Simulation summary

We ran PET-OMat-S (machine-learned potential) on B1 LaSe ((001) biaxial strain, ε = +1%) (remark: without LO-TO splitting) and found that its highest Γ-point phonon frequency is 178 cm-1.

When K4HBr3 (Pm-3m, No. 221) is calculated with GGA-PBEsol, the average high-frequency dielectric constant is 2.663, the long-wavelength index of refraction (isotropic average) is 1.632 and the double refraction (ne − no) is 0.000.

We ran HSE06@PBE on calcite-type ZnCO3 and found that its computed Eg is 5.84 eV.

We ran MS2 on AlB2-type TiB2 (P6/mmm) (at 5 GPa) and found that its cell volume per atom is 8.3 Å³ per atom. When TiB2 (P6/mmm) at ambient pressure is measured, the volume is 8.59 Å³/atom (diffraction).

When Ge2Si (I4_1/amd, No. 141) is calculated with PET-OMAD-S (machine-learned potential) (remark: without LO-TO splitting), the highest Γ-point phonon frequency is 392 cm-1.

We ran GGA-PBEsol on B2NP (P3m1, No. 156) (strained +5.4% in shear between [11-20] and [1-100]) and found that its incompressibility is 212 GPa.

We ran PET-OMAD-S (machine-learned potential) on L10 PtZn (P4/mmm, No. 123) (7.5 GPa) and found that its VRH shear modulus G is 78.80 GPa, its E_VRH is 211.7 GPa, its elastic tensor component C11 is 357.1 GPa, its elastic tensor component C12 is 140.9 GPa, its elastic tensor component C13 is 192.4 GPa and its elastic tensor component C33 is 269.3 GPa.

We ran GGA-PBEsol on epsilon-HfH2 (I4/mmm, No. 139) and found that its basal-plane resistivity due to electron-phonon scattering at 300 K is 11.82 μΩ-cm, its ρph(300 K) along c is 11.69 μΩ-cm, its total EPC strength λ is 0.200 and its mean free path of electrons at 300 K is 17.06 nm.

We ran GGA-PBE on TiHfCN (P4/mmm, No. 123) and found that its D(E) averaged from about 0.2 eV below to about 0.2 eV above EF is 0.282 states/eV per atom and its mean Fermi speed is 6.882 10⁵ m/s.

We ran GGA-PBEsol on NbAsP (Cm) and found that its ΔHf is -0.68 eV per atom.

When Sc4C3 (R-3m, No. 166) is calculated with GGA-PBE (remark: doubtful: it includes the strain energy of another functional's geometry), the ΔHf is -0.38 eV per atom.

We ran GGA-PBEsol on β-LiAl (Fd-3m) (+2% biaxial strain in the (001) plane, other dimensions held) and found that its intrinsic resistivity at 300 K is 34.4 μΩ-cm. As measured, unstrained LiAl (Fd-3m) has a resistivity of 27 μΩ cm (295 K).